Calculated properties

compound; space group; case; functional; volume per atom [Å3/atom]; observed
InGaO3; P63/mmc; -0.8% (0001) biaxial strain; DFT (PBE); 11.9; unstrained InGaO3 (P63/mmc): volume = 11.42 Å³/atom (diffraction)